Calculated properties

cubic scandium(III) nitride, (110) in-plane biaxial strain of +3%, no out-of-plane cell relaxation
functional: AM05
theoretical band gap: 0.00 eV
observed: unstrained ScN (Fm-3m): band gap = 0.9 eV

Sn2Rh (Fm-3m), biaxially strained by -1% in the (001) plane
functional: HISS
V/N: 20.5 Å^3/atom
observed: unstrained Sn2Rh (I4/mcm): volume = 19.37 Å³/atom (diffraction)

KSbTe2 (P4mm)
functional: GGA-PBEsol
remark: doubtful
lattice parameter c: 7.877 angstrom

CuTiB (P-3m1), lattice fixed to that of TiAuB
functional: HSE
mean density of states in a window of roughly ±0.2 eV centred on E_F: 0.482 states/eV per atom